First-principles data

Crystal  Symmetry  System  experiment  Theory  Remark  Result
paraelectric SbSI  Pnma  geometry from r2SCAN plus rVV10 nonlocal correlation  band gap = 1.88 eV  r2SCAN0  -  calculated energy band gap 3.06 eV
diamond cubic Si  -  -  zone-centre LO phonon = 63 meV (300 K)  revPBE+D3  D3 may have made this false  highest zone-center phonon frequency with LO-TO splitting 527 cm^-1